When Ag2S (Cmcm) is calculated with DFT-r2SCAN, the volume is 20.4 Å³ per atom. Measurements on Ag2S (P21/c) find a volume of 18.93 Å³/atom (diffraction).
We ran DFT-r2SCAN on the (001) surface of Ti4N5 (C2/m) and found that its work function is 4.46 eV.
When InPSe2S2 (P1) is calculated with HSE06+D3, the computed least direct gap is 3.13 eV, the computed band gap with spin-orbit coupling is 2.83 eV, the density is 4.11 g/cm³ and the energy above competing phases is 27 meV/atom.
When Mo3(OH)I5 (C2/c) is calculated with the single-layer tool (HSE06, on r2SCAN's structure), the band gap of a free layer in HSE06 is 2.79 eV.
We ran DFT-r2SCAN on Mg12GeAs3N4 (Im-3m) and found that its shear modulus is 63 GPa and its Young's modulus is 155 GPa.
We ran r2SCAN+rVV10 on La4Ge3 (I-43d) and found that its volume is 29.1 Å³ per atom.
We ran DFT-r2SCAN on the (112) surface of ThGe (I41md) and found that its surface energy is 0.77 J/m².
When the (110) surface of TaW2Mo (Immm) is calculated with DFT-r2SCAN, the surface energy is 3.53 J/m².
When the (001) surface of Mn6B5C (Amm2) is calculated with DFT-r2SCAN, the surface energy is 2.15 J/m².
We ran r2SCAN+rVV10 on Cs2Cd2AsBr3 (P-4m2) and found that its density is 4.78 g/cm³, its energy above competing phases is 36 meV/atom and its cohesive energy is 2.72 eV/atom.
When Ti2TaNb2O7(PO4)3 (P2/c) is calculated with DFT-r2SCAN, the volume is 11.5 Å³ per atom.
We ran DFT-r2SCAN on Sc3TiC2 (P-3m1) and found that its density is 3.49 g/cm³, its energy above competing phases is 57 meV/atom, its cohesive energy is 5.91 eV/atom and its states at Fermi level is 0.46 per eV per atom.